DFT results

* hexagonal ReB2, -0.5% uniaxial strain along [0001]: DFT (r2SCAN) electron-phonon resistivity at 300 K 6.0 uOhm cm
* gamma-AlTi: DFT-PBEsol electron-phonon resistivity at 300 K 19.8 uOhm cm [expt.: AlTi (phase not stated): resistivity = 48.5 μΩ cm (fused sample)]
* hcp Ti, at 9 GPa: DFT-PBEsol electron-phonon resistivity at 300 K 45.8 uOhm cm [expt.: Ti (α hcp, P63/mmc) at ambient pressure: resistivity = 42 μΩ cm]
* rock-salt NbC, at 7.5 GPa: DFT-PBEsol electron-phonon resistivity at 300 K 15.8 uOhm cm [expt.: NbC (Fm-3m) at ambient pressure: resistivity = 20 μΩ cm]
* Mo2NbTa in P2/m: DFT-PBEsol electron-phonon resistivity at 300 K 5.5 uOhm cm
* 4H hexagonal Ag, started as P63/mmc: DFT (r2SCAN) electron-phonon resistivity at 300 K 1.9 uOhm cm [expt.: Ag (Fm-3m): resistivity = 1.59 μΩ cm (DC)]
* Ru2RhTa in P4/mmm: DFT-PBEsol electron-phonon resistivity at 300 K 10.9 uOhm cm
* β-AlLi in Fd-3m, at 20 GPa: DFT (r2SCAN) (remark: doubtful) electron-phonon resistivity at 300 K 29.1 uOhm cm [expt.: AlLi (NaTl type, Fd-3m) at ambient pressure: resistivity = 10 μΩ cm (approximate value)]
* CrB-type NiB: DFT-PBEsol electron-phonon resistivity at 300 K 10.2 uOhm cm [expt.: resistivity = 50 μΩ cm (295 K)]
* Al2CaSi2 in P-3m1: DFT-PBEsol electron-phonon resistivity at 300 K 38.0 uOhm cm
* Cu3Au-type Cu3Pt, at 12 GPa: DFT (r2SCAN) (remark: doubtful) electron-phonon resistivity at 300 K 2.7 uOhm cm [expt.: Cu3Pt (Pm-3m) at ambient pressure: resistivity = 2.7 μΩ cm (298 K, ordered, phonon part only)]
* MoP in P-6m2: DFT (r2SCAN) electron-phonon resistivity at 300 K 11.1 uOhm cm
* rutile-type RuO2, +0.5% uniaxial strain along [001]: DFT-PBEsol electron-phonon resistivity at 300 K 37.8 uOhm cm [expt.: unstrained RuO2 (P42/mnm): resistivity = 50 μΩ cm]
* α-Zr, +2.4% uniaxial strain along [11-20]: DFT-PBEsol electron-phonon resistivity at 300 K 60.2 uOhm cm [expt.: unstrained Zr (hcp, P63/mmc): resistivity = 40 μΩ cm (293 K)]
* MoTaN in R3m: DFT-PBEsol electron-phonon resistivity at 300 K 32.8 uOhm cm
* fluorite-type In2Au: DFT (r2SCAN) electron-phonon resistivity at 300 K 7.8 uOhm cm [expt.: resistivity = 6.3 μΩ cm (273 K)]
* C15 Laves phase V2Ta: DFT-PBEsol electron-phonon resistivity at 300 K 86.8 uOhm cm
* Rh2BaP2 in I4/mmm: DFT-PBEsol electron-phonon resistivity at 300 K 32.0 uOhm cm
* ZrVC2 in R-3m: DFT-PBEsol electron-phonon resistivity at 300 K 36.5 uOhm cm
* B2 YZn in Pm-3m, -1% biaxial strain in the (001) plane: DFT (r2SCAN) electron-phonon resistivity at 300 K 41.9 uOhm cm [expt.: unstrained YZn (β' (ordered beta-brass type), Pm-3m): resistivity = 30 μΩ cm (single crystal, 298 K, approximate value)]
* NiAs-type CuSn, +2% uniaxial strain along [0001]: DFT-PBEsol electron-phonon resistivity at 300 K 5.7 uOhm cm
* Ta2Si in I4/mcm: DFT (r2SCAN) electron-phonon resistivity at 300 K 36.0 uOhm cm [expt.: resistivity = 124 μΩ cm (C16)]
* NbW2Ta in F-43m: DFT-PBEsol (remark: doubtful) electron-phonon resistivity at 300 K 6.0 uOhm cm
* Ni3Si in Pm-3m, -1.6% uniaxial strain along [111]: DFT-PBEsol (remark: doubtful) electron-phonon resistivity at 300 K 35.8 uOhm cm [expt.: unstrained Ni3Si (Pm-3m): resistivity = 93 μΩ cm (293 K)]